| compound | space group | case | expt. | method | remark | calculated E$_{g}$ [eV] |
|---|---|---|---|---|---|---|
| Ti$_{2}$Ta$_{2}$Se$_{7}$Te | Pm | (001) biaxial strain, ε$_{∥}$ = -3%, ε$_{⊥}$ = 0 | - | DFT-LDA | - | 0.0 |
| NbPt$_{3}$ | Pm$\bar{3}$m | uniaxially strained by -1.5% along [001] | - | r2SCAN+SOC | - | 0.0 |
| Al$_{5}$B$_{2}$P$_{2}$As$_{5}$ | R3m | biaxial ε$_{∥}$ = +3%, (0001) plane | - | SCAN | - | 0.5 |
| V$_{2}$Au | C2/m | (100) biaxial strain, ε$_{∥}$ = +1%, ε$_{⊥}$ = 0 | - | r2SCAN meta-GGA | - | 0.0 |
| C$_{7}$H$_{4}$I$_{2}$Se | P2$_{1}$/m | - | - | HSE06+D3(BJ) | - | 1.4 |
| C4Cl3CoO4Si | R3 | +0.75% uniaxial strain along [11-20] | - | HSE06+D3 | - | 5.4 |
| Sr$_{2}$NiO$_{3}$Cl | P4/nmm | - | - | HSE06 hybrid DFT | - | 0.0 |
| Sn$_{3}$SiS$_{4}$Se$_{4}$ | P2/m | - | - | HSE06+D3(BJ) | - | 1.4 |
| VPt$_{2}$S$_{6}$ | R$\bar{3}$ | antiferromagnetic order between adjacent (10$\bar{1}$1) planes | - | mBEEF | doubtful: the gap is so narrow that the bands may be crossed or inverted | 0.0 |
| Mg2SnSiN4 | I-4 | -4.5% biaxial strain in the (001) plane, other dimensions held | - | r2SCAN meta-GGA | - | 3.2 |
| Cu$_{3}$NS$_{4}$ | I$\bar{4}$2m | - | - | HSE06 hybrid DFT | doubtful | 1.0 |
| In$_{3}$Al$_{2}$PSb$_{4}$ | C2 | biaxial ε$_{∥}$ = -3%, (001) plane | - | evGW@r2SCAN | - | 1.1 |
| BaZrO$_{3}$ | I4/mcm | sheared by +4.5% between the [110] and [001] axes | unstrained BaZrO3 (cubic perovskite, Pm-3m): band gap = 4.8 eV (powder, UV-visible spectroscopy) | HSE06 hybrid DFT | - | 4.6 |
| CaZrO3 | Amm2 | on the lattice of PbZrO3 | - | HSE06 hybrid DFT | - | 5.1 |
| NiAuSn$_{8}$ | C222 | (001) biaxial strain, ε$_{∥}$ = -3%, ε$_{⊥}$ = 0 | - | DFT (PBEsol) | - | 0.0 |
| gamma-MoC | - | biaxial ε$_{∥}$ = +1.5%, (0001) plane | unstrained MoC (phase not stated): band gap = 0 eV (a metal, no gap) | HISS | - | 0.0 |